Simulation summary

Ag₂Cd (I4/mmm) ((001)-plane biaxial strain: +1.5%) was studied in PBEsol, where its cell parameter a equals 3.436 angstrom, its c-axis lattice parameter equals 9.070 angstrom, its density ρ equals 10.18 g/cc, its mean nearest-neighbour distance equals 2.853 angstrom, its shortest Cd–neighbor distance in the first coordination shell equals 2.871 angstrom and its longest Cd bond length in the first coordination shell equals 3.436 angstrom.

TiGeSi (F222) (-1.5% axial strain in the [001] direction) was studied in PBE, where its cell parameter a equals 4.957 angstrom, its unit cell dimension b equals 8.481 angstrom, its c-axis lattice parameter equals 8.569 angstrom, its density ρ equals 5.479 g/cc, its mean nearest-neighbour distance equals 2.573 angstrom and its shortest Si–neighbor distance in the first coordination shell equals 2.572 angstrom.

ScGe₂SbTe₅ (P3m1) was studied in r2SCAN+rVV10, where its cell parameter a equals 4.205 angstrom, its c-axis lattice parameter equals 17.07 angstrom, its density ρ equals 6.036 g/cc and its mean nearest-neighbour distance equals 2.923 angstrom.

Within PBE, RuAsP (Pmn2₁) (-1.5% axial strain in the [001] direction) is found to have a cell parameter a of 2.954 angstrom, a unit cell dimension b of 5.350 angstrom, a c-axis lattice parameter of 5.993 angstrom, a density ρ of 7.257 g/cc, a mean nearest-neighbour distance of 2.346 angstrom and a shortest Ru–neighbor distance in the first coordination shell of 2.327 angstrom. Experimentally, unstrained RuAsP (loellingite, Pnnm) has a density of 7.41 g/cm³ (298 K).

Within PBE, La₇Ni₃ (P6₃mc) is found to have a cell parameter a of 10.11 angstrom, a c-axis lattice parameter of 6.486 angstrom, a density ρ of 6.649 g/cc and a mean nearest-neighbour distance of 2.880 angstrom. Measurements on it find a = 10.143, c = 6.468 Å (polycrystal, 295 K, powder X-ray diffraction).

Within PBE, FeSi-type ruthenium monosilicide (-1.5% axial strain in the [111] direction) is found to have a cell parameter a of 4.722 angstrom, a density ρ of 8.151 g/cc, a mean nearest-neighbour distance of 2.389 angstrom, a shortest Ru–neighbor distance in the first coordination shell of 2.369 angstrom, a longest Ru bond length in the first coordination shell of 2.905 angstrom and an average strain perpendicular to the loading direction of 0.352 %. Measurements on unstrained RuSi (cubic, T^4, P213) find a = 4.7 Å and a density of 8.3 g/cm³.

Ba₂SrTi₃O₉ (P4mm) ((001)-plane biaxial strain: +0.8%) was studied in LDA, where its cell parameter a equals 3.943 angstrom, its c-axis lattice parameter equals 11.69 angstrom, its density ρ equals 5.937 g/cc, its mean nearest-neighbour distance equals 2.106 angstrom, its shortest O–neighbor distance in the first coordination shell equals 1.876 angstrom and its longest O bond length in the first coordination shell equals 2.010 angstrom.

Rb4SeS4 (P-43m) was studied in PBE, where its cell parameter a equals 6.824 angstrom, its density ρ equals 2.869 g/cc, its mean nearest-neighbour distance equals 2.835 angstrom, its shortest Se–neighbor distance in the first coordination shell equals 2.433 angstrom and its longest Se bond length in the first coordination shell equals 2.433 angstrom.

Within PBE, ordered Sc₀.₈In₀.₂N (R-3m) is found to have a cell parameter a of 3.231 angstrom, a c-axis lattice parameter of 39.28 angstrom, a density ρ of 5.117 g/cc and a mean nearest-neighbour distance of 2.268 angstrom.

Within PBEsol, high quartz (silicon(IV) oxide) (+3% axial strain in the [1-100] direction) is found to have a cell parameter a of 5.218 angstrom, a c-axis lattice parameter of 5.497 angstrom, a density ρ of 2.349 g/cc, a mean nearest-neighbour distance of 1.628 angstrom, a shortest Si–neighbor distance in the first coordination shell of 1.625 angstrom and a longest Si bond length in the first coordination shell of 1.631 angstrom. Experimentally, unstrained SiO2 (high quartz, P6222) has a = 4.999, c = 5.457 Å (high-temperature form). Experimentally, unstrained SiO2 (β-quartz, P6222) has a density of 2533 kg/m³ (high-temperature phase).

Within PBEsol, Hf₄TaC₅ (R-3m) is found to have a cell parameter a of 3.229 angstrom, a c-axis lattice parameter of 39.62 angstrom, a density ρ of 13.29 g/cc, a mean nearest-neighbour distance of 2.272 angstrom, a shortest Hf–neighbor distance in the first coordination shell of 2.279 angstrom and a longest Hf bond length in the first coordination shell of 2.312 angstrom.

fluorite-type cobalt disilicide (-1.2% axial strain in the [111] direction) was studied in PBEsol, where its cell parameter a equals 5.303 angstrom, its density ρ equals 5.126 g/cc, its mean nearest-neighbour distance equals 2.286 angstrom, its shortest Co–neighbor distance in the first coordination shell equals 2.286 angstrom, its longest Co bond length in the first coordination shell equals 2.300 angstrom and its average strain perpendicular to the loading direction equals 0.338 %. Experiment gives unstrained CoSi2 (CaF2 type, Fm-3m) a = 5.37 Å. Experiment gives unstrained CoSi2 (cubic, Fm-3m) a density of 4.94 g/cm³ (theoretical density).

Within PBEsol, orthorhombic perovskite barium metatitanate (-0.75% axial strain in the [001] direction) is found to have a cell parameter a of 3.972 angstrom, a unit cell dimension b of 5.680 angstrom, a c-axis lattice parameter of 5.664 angstrom, a density ρ of 6.061 g/cc, a mean nearest-neighbour distance of 2.073 angstrom and a shortest O–neighbor distance in the first coordination shell of 1.872 angstrom. In experiments on BaTiO3 (Amm2), a = 3.983, b = 5.675, c = 5.695 Å (diffraction, on the paper's own axes). In experiments on unstrained BaTiO3 (tetragonal, P4mm), the density is 5.9988 g/cm³ (single crystal, 298 K).

LaCeBr6 (P-6) (+1.5% uniaxial strain along [0001]) was studied in PBE, where its cell parameter a equals 8.122 angstrom, its c-axis lattice parameter equals 4.477 angstrom, its density ρ equals 4.925 g/cc, its mean nearest-neighbour distance equals 3.089 angstrom, its shortest La–neighbor distance in the first coordination shell equals 3.098 angstrom and its longest La bond length in the first coordination shell equals 3.226 angstrom.

Within PBEsol, Li₃Zr₂Ir₃B (R3m) (-2.25% axial strain in the [0001] direction) is found to have a cell parameter a of 5.721 angstrom, a c-axis lattice parameter of 12.97 angstrom, a density ρ of 10.71 g/cc, a mean nearest-neighbour distance of 2.212 angstrom, a shortest Zr–neighbor distance in the first coordination shell of 2.539 angstrom and a longest Zr bond length in the first coordination shell of 2.904 angstrom.

HfSnSi (Fdd2) (at 1.5 GPa) was studied in PBE, where its cell parameter a equals 5.394 angstrom, its unit cell dimension b equals 9.411 angstrom, its c-axis lattice parameter equals 9.076 angstrom, its density ρ equals 9.379 g/cc, its mean nearest-neighbour distance equals 2.797 angstrom and its average nearest-neighbor distance at the 14-coordinate Sn site equals 3.135 angstrom.